Q: What does PBEsol give for Hf5Os4Co (No. 123) (-3% (001) biaxial strain)?
A: The average volume per atom is 16.0 Å^3/atom.

Task: estimate the HSE06 result for Al6Si5 (R-3c) (-1% uniaxial strain along [0001]).
Answer: average volume per atom 19.0 Å^3/atom

Task: estimate the SevenNet-0 (machine-learned potential) result for CsAsO2 (P3121).
Answer: average volume per atom 22.1 Å^3/atom

Task: estimate the MACE-MPA-0 (machine-learned potential) result for Y4PSe2S (P2/m).
Answer: average volume per atom 23.1 Å^3/atom

Task: estimate the HSE06 result for TlNbF8 (No. 38).
Answer: average volume per atom 14.0 Å^3/atom

Q: What does r²SCAN+D3(BJ) give for C50H60N4S2 (No. 2) (external pressure of 4 GPa)?
A: The average volume per atom is 7.5 Å^3/atom.
Experimentally, C50H60N4S2 (P-1) at ambient pressure has a volume of 9.71 Å³/atom (293 K, diffraction).

Task: estimate the PET-OMat-S (machine-learned potential) result for ScCo2Ga2 (No. 139).
Answer: average volume per atom 15.3 Å^3/atom

Task: estimate the SCAN result for YbFCl (P4/nmm) (at 12 GPa).
Answer: average volume per atom 13.8 Å^3/atom

Task: estimate the MS-B86bl result for TiAl3-type Pd3In (No. 139).
Answer: average volume per atom 15.9 Å^3/atom

Task: estimate the r²SCAN result for Zn2Ga3AlO8 (No. 166).
Answer: average volume per atom 10.1 Å^3/atom

Task: estimate the MACE-MPA-0 (machine-learned potential) result for Rh4Ga3Ge (No. 146).
Answer: average volume per atom 14.5 Å^3/atom

Task: estimate the r²SCAN result for Cu2InAlO4 (No. 10) (-0.5% (100) biaxial strain).
Answer: average volume per atom 11.7 Å^3/atom